| Compound | Symmetry | Method | Remark | Result | expt. |
|---|---|---|---|---|---|
| KCoS₂ | C2/c, no. 15 | DFT (r2SCAN) | - | maximum on-site magnetic moment 2.38 μ_B; magnetization 0.12 T; energetic preference for ferromagnetism over the lowest-lying alternative ordering -107 meV per magnetic atom | - |
| Lu₂Ni₉AlH | Amm2, no. 38 | DFT (r2SCAN) | - | maximum on-site magnetic moment 0.45 μ_B; magnetization 0.13 T; abs((N_↑ − N_↓)/(N_↑ + N_↓)) at E_F 49 %; energetic preference for ferromagnetism over the lowest-lying alternative ordering 14 meV per magnetic atom | - |
| NpNi₄Cd | F4̄3m, no. 216 | DFT (r2SCAN) | - | maximum on-site magnetic moment 3.07 μ_B; magnetization 0.00 T; abs((N_↑ − N_↓)/(N_↑ + N_↓)) at E_F 0.0 %; energetic preference for ferromagnetism over the lowest-lying alternative ordering -14 meV per magnetic atom | - |
| AgSbF₉ | P1, no. 1 | r²SCAN+rVV10 | - | maximum on-site magnetic moment 0.53 μ_B; magnetization 0.00 T; energetic preference for ferromagnetism over the lowest-lying alternative ordering -1 meV per magnetic atom | - |
| MnSe₂O₇ | R3̄, no. 148 | r²SCAN+U | - | maximum on-site magnetic moment 4.23 μ_B; magnetization 0.00 T; energetic preference for ferromagnetism over the lowest-lying alternative ordering -9.5 meV per magnetic atom | - |
| SrFe2OS2 | Pmmn | r²SCAN+rVV10 | - | maximum on-site magnetic moment 2.91 μ_B; magnetization 0.00 T; energetic preference for ferromagnetism over the lowest-lying alternative ordering -81 meV per magnetic atom | ordered moment = 3.3 μB (for Fe, 10 K, neutron powder diffraction) |
| Mn₂NiSb₂ | P6̄m2, no. 187 | DFT (r2SCAN) | - | maximum on-site magnetic moment 3.91 μ_B; magnetization 0.00 T; abs((N_↑ − N_↓)/(N_↑ + N_↓)) at E_F 0.0 %; energetic preference for ferromagnetism over the lowest-lying alternative ordering -24 meV per magnetic atom | - |
| BaFeO₃ | R3m, no. 160 | DFT (r2SCAN) | - | maximum on-site magnetic moment 3.61 μ_B; magnetization 0.27 T; energetic preference for ferromagnetism over the lowest-lying alternative ordering -116 meV per magnetic atom | BaFeO3 (cubic perovskite, Pm-3m): saturation moment per atom = 0.7 μB (powder, in a saturating field, magnetisation) |
| Ni(NH₃)₂Cl₂ | Imm2, no. 44 | r²SCAN+rVV10 | - | maximum on-site magnetic moment 1.52 μ_B; magnetization 0.00 T; energetic preference for ferromagnetism over the lowest-lying alternative ordering -93 meV per magnetic atom | - |
| KNiCl₃ | Pnma, no. 62 | r²SCAN+U+rVV10 | - | maximum on-site magnetic moment 1.65 μ_B; magnetization 0.00 T; energetic preference for ferromagnetism over the lowest-lying alternative ordering -109 meV per magnetic atom | - |
| Na₂CuP₄O₁₂ | C2/c, no. 15 | DFT (r2SCAN) | the magnetic order is undecided | maximum on-site magnetic moment 0.74 μ_B; magnetization 0.05 T; energetic preference for ferromagnetism over the lowest-lying alternative ordering 0.0 meV per magnetic atom | - |
| MgTi2H6 | Immm | DFT (r2SCAN) | - | maximum on-site magnetic moment 0.45 μ_B; magnetization 0.00 T; abs((N_↑ − N_↓)/(N_↑ + N_↓)) at E_F 0.0 %; energetic preference for ferromagnetism over the lowest-lying alternative ordering -14 meV per magnetic atom | - |
| V5O11 | P-1 | r²SCAN+U | - | maximum on-site magnetic moment 1.43 μ_B; magnetization 0.17 T; energetic preference for ferromagnetism over the lowest-lying alternative ordering 3 meV per magnetic atom | - |
| Sr₂CoO₃F | I4mm, no. 107 | r²SCAN+rVV10 | - | maximum on-site magnetic moment 2.55 μ_B; magnetization 0.00 T; energetic preference for ferromagnetism over the lowest-lying alternative ordering -125 meV per magnetic atom | Sr2CoO3F (alloy, I4/mmm): ordered moment = 3.18 μB (for Co, 3 K, neutron powder diffraction) |
| La₃BeCrS₇ | P6₃, no. 173 | DFT (r2SCAN) | - | maximum on-site magnetic moment 2.66 μ_B; magnetization 0.00 T; energetic preference for ferromagnetism over the lowest-lying alternative ordering -60 meV per magnetic atom | - |
| RbLi2FeF6 | R-3 | r²SCAN+U | the magnetic order is undecided | maximum on-site magnetic moment 4.09 μ_B; magnetization 0.39 T; energetic preference for ferromagnetism over the lowest-lying alternative ordering 0.0 meV per magnetic atom | - |
| MoF₃ | Pnma, no. 62 | hybrid DFT (HSE06) | - | maximum on-site magnetic moment 1.44 μ_B; magnetization 0.00 T | MoF3 (distorted ReO3 type, R-3c): ordered moment = 3 μB (for Mo) |
| Pa(BH₄)₄ | I4̄2m, no. 121 | DFT (r2SCAN) | the magnetic order is undecided | maximum on-site magnetic moment 0.81 μ_B; magnetization 0.08 T; abs((N_↑ − N_↓)/(N_↑ + N_↓)) at E_F 100 % | - |
| HfV2N3 | P2/c | DFT (r2SCAN) | - | maximum on-site magnetic moment 1.43 μ_B; magnetization 0.00 T; energetic preference for ferromagnetism over the lowest-lying alternative ordering -249 meV per magnetic atom | - |
| Ge₃VO₈ | Pmmm, no. 47 | DFT (r2SCAN) | - | maximum on-site magnetic moment 0.76 μ_B; magnetization 0.00 T; energetic preference for ferromagnetism over the lowest-lying alternative ordering -24 meV per magnetic atom | - |
| ZnBeCr₄S₈ | F4̄3m, no. 216 | DFT (r2SCAN) | - | maximum on-site magnetic moment 2.70 μ_B; magnetization 0.00 T; energetic preference for ferromagnetism over the lowest-lying alternative ordering -25 meV per magnetic atom | - |
| Ru₂CrSb | Fm3̄m, no. 225 | DFT (r2SCAN) | - | maximum on-site magnetic moment 3.03 μ_B; magnetization 0.00 T; abs((N_↑ − N_↓)/(N_↑ + N_↓)) at E_F 0.0 %; energetic preference for ferromagnetism over the lowest-lying alternative ordering -47 meV per magnetic atom | - |
| ZnMnSe₂ | P3m1, no. 156 | DFT (r2SCAN) | - | maximum on-site magnetic moment 4.24 μ_B; magnetization 0.00 T; energetic preference for ferromagnetism over the lowest-lying alternative ordering -94 meV per magnetic atom | - |
| Zr4CoSi | I422 | DFT (r2SCAN) | - | maximum on-site magnetic moment 1.26 μ_B; magnetization 0.00 T; abs((N_↑ − N_↓)/(N_↑ + N_↓)) at E_F 0.0 %; energetic preference for ferromagnetism over the lowest-lying alternative ordering -59 meV per magnetic atom | - |
| CrSbTe | P2₁3, no. 198 | r²SCAN+rVV10 | - | maximum on-site magnetic moment 3.13 μ_B; magnetization 0.48 T; energetic preference for ferromagnetism over the lowest-lying alternative ordering 48 meV per magnetic atom | - |
| GaMoO₃ | R32, no. 155 | r²SCAN+U+rVV10 | - | maximum on-site magnetic moment 1.69 μ_B; magnetization 0.00 T | - |
| Ba₂TcO₄ | C2/m, no. 12 | hybrid DFT (HSE06) | - | maximum on-site magnetic moment 0.47 μ_B; magnetization 0.00 T; energetic preference for ferromagnetism over the lowest-lying alternative ordering -7 meV per magnetic atom | - |
| Cu₂Fe₃PdO₈ | R3̄m, no. 166 | DFT (r2SCAN) | the magnetic order is undecided | maximum on-site magnetic moment 3.85 μ_B; magnetization 0.47 T; abs((N_↑ − N_↓)/(N_↑ + N_↓)) at E_F 87 %; energetic preference for ferromagnetism over the lowest-lying alternative ordering -34 meV per magnetic atom | - |
| UGeSe | P4/nmm, no. 129 | DFT-PBE | - | maximum on-site magnetic moment 1.98 μ_B; magnetization 0.00 T; abs((N_↑ − N_↓)/(N_↑ + N_↓)) at E_F 0.0 %; energetic preference for ferromagnetism over the lowest-lying alternative ordering -13 meV per magnetic atom | UGeSe (UGeTe type, I4/mmm): ordered moment = 0.3 μB (for U) |
| Rb₂WCl₆ | I4/mmm, no. 139 | r²SCAN+rVV10 | - | maximum on-site magnetic moment 1.16 μ_B; magnetization 0.00 T | - |
| O'3-NaNiO2 | C2/m | r²SCAN+U | - | maximum on-site magnetic moment 0.99 μ_B; energetic preference for ferromagnetism over the lowest-lying alternative ordering -4.3 meV per magnetic atom | ordered moment = 1 μB (monoclinic Jahn-Teller distorted layered structure, powder, for Ni, neutron diffraction) |
| Np₃Pt₃Ga₈ | Immm, no. 71 | DFT (r2SCAN) | the magnetic order is undecided | maximum on-site magnetic moment 3.90 μ_B; magnetization 0.56 T; abs((N_↑ − N_↓)/(N_↑ + N_↓)) at E_F 47 % | - |